According to LDA, zinc-blende ZnSe in F-43m (+1.5% uniaxial strain along [001]) (remark: doubtful) has a static dielectric constant of 10.1. Experimentally, unstrained ZnSe (F-43m) has a static permittivity of 9.1 (unclamped).
According to optB86b-vdW, cubic MgY$_3$N in Pm$\bar{3}$m (biaxially strained by -3% in the (001) plane) (remark: doubtful: the average over energy may be far from the value at the Fermi level itself, and can even change the other way) has an electronic density of states near the Fermi level (within about 0.2 eV) of 0.985 states/eV per atom.
At the MEAM (force field) level, A15 V$_3$Pt (under uniaxial strain of -1.5% in the [110] direction) shows an E$_{strained}$ − E$_{unstrained}$ of 1.334 meV per atom and a σ (uniaxial, tension positive) of -2.049 GPa.
According to PBEsol, trigonal YScGaN$_3$ in P3m1 has a static dielectric constant of 50.9.
According to r2SCAN, α-tellurium dioxide in P4$_1$2$_1$2 has a V/N of 15.1 Å³/atom. As measured, it has a volume of 14.70 Å³/atom (diffraction).
According to mBEEF, orthorhombic HfTiPd$_2$W$_2$ in Imm2 (under uniaxial strain of +0.75% in the [010] direction) has a V/N of 16.6 Å³/atom.
According to PBEsol, Sn2SSeTe2 in C2 has a lattice parameter along the a axis of 12.98 Å, a b of 6.324 Å, a unit cell dimension c of 4.655 Å, a ρ of 5.562 g/cc, an average nearest-neighbour interatomic distance of 2.614 Å and a β angle of the conventional unit cell of 109.4 °.
At the AM05 level, A15 Ti$_3$Sb shows a V/N of 17.1 Å³/atom. Experimentally, it has a volume of 17.76 Å³/atom (diffraction).
At the r2SCAN level, hexagonal HfZr$_2$B$_6$ in P6/mmm shows an intrinsic resistivity at 300 K of 5.2 uOhm cm.
At the BLYP level, AgO in P42/mmc (remark: without LO-TO splitting) shows a highest optical phonon frequency at Γ of 416 cm^-1.
At the BEEF-vdW level, monoclinic Ag$_2$ZnSiS$_2$TeSe in Cm shows a heat of formation of -0.36 eV atom⁻¹.
At the HISS level, La2CuSbS5 in Ima2 shows a calculated E$_{gap}$ of 2.96 eV. Experiment gives it a band gap of 2.06 eV.
According to r2SCAN, hexagonal Ti$_2$RhPtGa$_2$ in P$\bar{6}$m2 has a phonon-limited basal-plane resistivity at room temperature of 42.88 uOhm cm, a phonon-limited resistivity along the c axis at room temperature of 20.18 uOhm cm, an electron-phonon coupling parameter of 0.731 and a mean free path l$_e$ of conduction electrons at room temperature of 3.991 nm.
At the PBEsol+D3(BJ) level, cubic Ca$_3$Mg in Pm$\bar{3}$m shows a calculated E$_{gap}$ of 0.00 eV.
According to MACE-MPA-0 (machine-learned potential), orthorhombic Ti$_2$Rh$_2$Co$_3$Ni in Fmmm has a heat of formation of -0.42 eV atom⁻¹.
According to GW (G0W0@r2SCAN), MgCdSSe in P3m1 (+1% biaxial strain in the (0001) plane) has a calculated min. direct gap of 2.560 eV.
According to PET-OMat-S (machine-learned potential), trigonal SrMg$_2$N$_2$ in P$\bar{3}$m1 ([1$\bar{1}$00] axis strained by +1.5%, remaining dimensions unchanged) has an E$_{strained}$ − E$_{unstrained}$ of 1.934 meV per atom and a σ (uniaxial, tension positive) of 2.768 GPa.
According to HLE17, rhombohedral HfNF in R$\bar{3}$m has a direction-averaged hole mass m$_h$ (harmonic mean) of 1.446 m_e.
According to HSE06, β-gallium(III) oxide in C2/m (biaxially strained by +3% in the (010) plane) has a calculated min. direct gap of 3.841 eV, an E$_{strained}$ − E$_{unstrained}$ of 21.34 meV per atom and an average in-plane stress (tensile positive) of 10.41 GPa. In experiments on unstrained Ga2O3 (β, C2/m), the smallest direct gap is 4.9 eV (ARPES).
At the HSE06 level, tetragonal MoIr$_2$Ga in P4/mmm shows a calculated E$_{gap}$ of 0.00 eV.
At the MACE-MPA-0 (machine-learned potential) level, tetragonal Sr$_2$Mn$_3$As$_2$O$_2$ in I$\bar{4}$m2 (at the lattice parameters of Ba$_2$Mn$_3$As$_2$O$_2$) shows a lowest zone-centre optic mode frequency (negative when imaginary) of 69.63 cm^-1.
At the PBEsol level, tetragonal Ti$_3$Ta$_3$C$_4$N$_2$ in P4mm (remark: without LO-TO splitting) shows a highest optical phonon frequency at Γ of 701 cm^-1.
At the PET-OMAD-S (machine-learned potential) level, Y2ZnAl in Imm2 (remark: without LO-TO splitting) shows a highest optical phonon frequency at Γ of 250 cm^-1.
According to HSE06, tetragonal ordered Hf$_{0.5}$Zr$_{1.5}$Ag in P4mm (remark: without LO-TO splitting) has a highest optical phonon frequency at Γ of 212 cm^-1.